DFT results

## TlCaN (111) (space group P4/nmm, No. 129)
r2SCAN results
workfunction: 3.89 eV

## wurtzite indium monoarsenide (space group P6₃mc, No. 186)
r2SCAN+rVV10 results
volumetric mass density: 5.60 g/cm3
E_compound − E_competing phases: 7 meV atom⁻¹
cohesive energy: 3.21 eV/atom
measured: InAs (F-43m): density 5.68 g/cm³ (300 K), cohesive energy 3.08 eV per atom (with the zero-point energy taken out)

## lithium metastannate (001) (space group C2/m, No. 12)
r2SCAN results
ionization potential: 5.04 eV

## Li₄Hg₂₉Mn₂Se₃₂ (space group Cm, No. 8)
r2SCAN+rVV10 results
maximum local magnetic moment: 4.25 μB
saturation magnetization: 0.00 T
energy of the lowest non-ferromagnetic order relative to the ferromagnetic state: -8 meV per magnetic atom

## Cd2P3Cl (space group C2/c)
r2SCAN+rVV10 results
volume: 22.2 A^3/atom
measured: Cd2P3Cl (Cc): volume 22.13 Å³/atom (diffraction)

## calcium monotelluride (space group P6₃/mmc, No. 194)
r2SCAN+rVV10 results
electron density-of-states effective mass: 0.88 m_e
hole DOS mass: 0.46 m_e
minimum energy separation to the next conduction band for states near the CBM: 0.36 eV
lightest principal electron mass: 0.29 m_e
electron effective mass in the heaviest direction: 0.78 m_e
absolute CBM offset between spin channels: 0.00 eV

## AcSc7In8F48 (space group R-3)
r2SCAN0 results
theoretical VBM–CBM gap: 9.43 eV

## La₆CuW₂O₁₃Cl₅ (100) (space group P-1, No. 2)
r2SCAN+rVV10 results
surface formation energy: 0.68 J m-2